First-principles data

| Compound | Space group | System | Functional | Remark | Result | experimental value |
|---|---|---|---|---|---|---|
| rhombohedral Pd6BiAs | R-3m | uniaxial strain ε = +1.5% along [0001] | r²SCAN | - | lattice constant a 4.522 Å; unit-cell edge length c 22.36 Å; ρ 11.61 g/cm^3; ⟨dNN⟩ 2.641 Å; minimum first-shell distance around As 2.506 Å; distance from arsenic to the furthest atom in its first coordination sphere 2.708 Å | - |
| tetragonal W6PtRh | P4/mmm | - | r²SCAN | - | average volume per atom 15.5 Å³/atom | - |
| fcc elemental iron | - | uniaxial strain ε = -0.5% along [110] | MS-B86bl | - | average volume per atom 12.1 Å³/atom | unstrained Fe (Fm-3m): volume 11.89 Å³/atom (diffraction) |
| Ru3Si2B2 | Cmmm | - | TM | - | electronic density of states near the Fermi level (within about 0.2 eV) 0.431 states/eV per atom | - |
| orthorhombic KRbMnF5 | Pmmm | - | GGA-PBEsol | - | average volume per atom 17.8 Å³/atom | - |
| rhombohedral Ti2VMo2 | R-3m | - | PET-OMAD-S (machine-learned potential) | - | elastic stiffness c44 47.87 GPa; νH 0.400; aggregate compressional wave velocity VP 5.329 km s⁻¹; speed of sound (shear waves, polycrystal) 2.180 km s⁻¹; Debye temperature from elastic constants 298.4 K | - |
| wurtzite indium monoarsenide | P63mc | uniaxial strain ε = +3% along [0001] | GGA-PBEsol | - | average volume per atom 28.5 Å³/atom | unstrained InAs (F-43m): volume 27.79 Å³/atom (diffraction) |
| rhombohedral SrMg2Nb2O8 | R3m | - | SevenNet-l3i5 (machine-learned potential) | - | average volume per atom 14.4 Å³/atom | - |
| tetragonal CHN | I4mm | under 1 GPa | HSE06+D3 | - | lattice constant a 4.187 Å; unit-cell edge length c 4.218 Å; ρ 1.214 g/cm^3; ⟨dNN⟩ 1.105 Å; minimum first-shell distance around H 1.083 Å; distance from hydrogen to the furthest atom in its first coordination sphere 1.083 Å | CHN (phase I (tetragonal, high-temperature), I4mm) at ambient pressure: a = 4.63, c = 4.34 Å (diffraction) |
| hexagonal ZrSe | P63/mmc | - | HSE | doubtful: it includes the strain energy of another functional's geometry | heat of formation -1.48 eV atom⁻¹ | - |
| TiV2AlC2 | P63/mmc | - | r²SCAN | - | elastic stiffness c33 361.7 GPa; elastic stiffness c44 164.4 GPa; νH 0.202; aggregate compressional wave velocity VP 9.006 km s⁻¹; speed of sound (shear waves, polycrystal) 5.506 km s⁻¹; Debye temperature from elastic constants 806.0 K | - |
| cubic tribarium tungstate (Ba3WO6) | Fm-3m | under 10 GPa | GGA-PBEsol | - | electron effective mass 0.62 m₀ | - |
| monoclinic TlZnI3 | C2/m | - | vdW-DF | doubtful: it includes the strain energy of another functional's geometry | heat of formation -0.96 eV atom⁻¹ | - |
| monoclinic ordered GeS0.25Se0.5Te0.25 | P2/m | under 6 GPa | GGA-PBEsol | - | average volume per atom 20.3 Å³/atom | - |
| orthorhombic PbNb6S16 | Amm2 | - | r²SCAN | - | heat of formation -0.81 eV atom⁻¹ | - |
| rhombohedral NiHgF6 | R-3 | - | WC | - | calculated band gap 1.18 eV | - |
| Ti2CdCl4 | C2/m | - | GGA-PBEsol | - | Hill shear modulus 10.60 GPa; modulus of elasticity (Hill average) 26.70 GPa; νH 0.260; aggregate compressional wave velocity VP 3.069 km s⁻¹; speed of sound (shear waves, polycrystal) 1.748 km s⁻¹; Debye temperature from elastic constants 200.7 K | - |
| BeCu2GeS4 | C2 | - | GGA-PBEsol | doubtful: it relaxed to a cell whose proportions differ from the given one's by over 8% | average volume per atom 16.8 Å³/atom | - |
| triclinic ordered Hf0.5Zr0.5MoO5 | P-1 | - | HSE | - | heat of formation -2.58 eV atom⁻¹ | - |
| monoclinic Ba3MoO6 | C2/m | - | r²SCAN | - | heat of formation -2.84 eV atom⁻¹ | - |
| MoSn3Se8 | P3m1 | - | HSE | doubtful | electronic density of states near the Fermi level (within about 0.4 eV) 0.136 states/eV per atom | - |
| ScBiO3 | C2/m | - | WC | - | average volume per atom 14.2 Å³/atom | ScBiO3 (C2): volume 13.73 Å³/atom (diffraction) |
| double perovskite strontium aluminum tantalate | - | - | HSE06+BSE | - | exciton binding energy (lowest direct state) 0.750 eV; optical reflectivity at a wavelength of 589 nm 13.19 %; index of refraction at 589 nm 2.141 | - |
| cubic AgPd2Zn | Fm-3m | initially I4/mmm | HSE | - | electronic density of states near the Fermi level (within about 0.2 eV) 0.135 states/eV per atom; Hill shear modulus 31.07 GPa; modulus of elasticity (Hill average) 86.54 GPa; elastic stiffness c11 149.5 GPa; elastic stiffness c12 126.4 GPa; elastic stiffness c44 58.62 GPa | - |